Ca2Si (space group Fm-3m) by LAK → formation energy -0.48 eV per atom [observed: Ca2Si (Pnma): formation enthalpy -168 kJ/mol (powder, 298 K, Knudsen effusion mass spectrometry and microbalance)]
PNTe (space group Cmcm) by r2SCAN+rVV10 → formation energy 0.07 eV per atom
Fe3CoAs4 (space group P21/m) by r²SCAN → formation energy -0.12 eV per atom
SnGe2Sb (space group P63/mmc) by r2SCAN+rVV10 → formation energy 0.23 eV per atom
FeAl12 (space group Im-3) by r²SCAN → formation energy -0.05 eV per atom
Ca4TiAs4 (space group P212121) by r²SCAN → formation energy -1.29 eV per atom
Mg3BiAs2P (space group Pmmm) by r2SCAN+rVV10 → formation energy -0.42 eV per atom
rock-salt SnAs (space group Fm-3m), no spin by r2SCAN+rVV10 → formation energy -0.09 eV per atom
Re2Si (space group Fddd) by r²SCAN → formation energy -0.09 eV per atom
PNO5 (space group P21/m) by r2SCAN+rVV10 → formation energy -1.17 eV per atom
TiVMoSe5 (space group P21/m) by r2SCAN+rVV10 → formation energy -1.01 eV per atom
Sc2SnTe5 (space group Cm) by r2SCAN+rVV10 → formation energy -0.93 eV per atom